Task: estimate the DFT-r2SCAN result for Al2 Ga1 Sb3 (Cc, no. 9).
Answer: density 4.615 g/cm³, mean distance to the nearest neighbour 2.662 Å, lattice constant a 13.04 Å, lattice constant b 7.529 Å, lattice constant c 8.383 Å and β of the conventional cell 121.2 °

Task: estimate the HSE06@PBE result for tantalum pentoxide(100) (Pmmn, no. 59) (9.7 Å film).
Answer: calculated smallest direct gap 4.298 eV
In experiments on bulk Ta2O5 (Amm2), the band gap is 4.0 eV (powder, diffuse reflectance).

Task: estimate the DFT-PBE result for Sr2GaTaO6 (I4/m) (remark: doubtful: it includes the strain energy of another functional's geometry).
Answer: energy of formation -2.76 eV/atom

Task: estimate the HSE06@PBE result for Bi2 S3 Sb2 Se1 Te2 (Pm, no. 6).
Answer: calculated band gap 1.18 eV

Q: What does DFT-PBEsol give for Hg incorporated on the In sublattice (Hg_In) in Al2 In1 N3 (Cmc21, no. 36) (1 in 6)?
A: The net spin moment of the cell is 1 μB and the largest spin moment on one atom is 0.147 μB.

Task: estimate the AM05 result for Ge3SiO8 (C2/m).
Answer: calculated band gap 2.33 eV

Q: What does SevenNet-l3i5 (machine-learned potential) give for C2 Ge3 Si3 Sn2 (R3m, no. 160) (remark: doubtful: it relaxed to a cell whose proportions differ from the given one's by over 8%)?
A: The elastic constant C44 is 22.47 GPa, the Poisson's ratio (Hill average) is 0.382, the Vickers hardness (empirical estimate) is 3.236 GPa, the longitudinal speed of sound in a polycrystal is 4.750 km/s, the transverse speed of sound in a polycrystal is 2.074 km/s and the elastic Debye temperature is 262.3 K.

Task: estimate the DFT-PBEsol result for L12 Fe3Pt.
Answer: lattice constant a 3.667 Å, density 12.21 g/cm³, mean distance to the nearest neighbour 2.593 Å and shortest distance between two atoms 2.593 Å
In experiments on Fe3Pt (Pm-3m), a = 3.727 Å (Cu3Au type (L1_2)).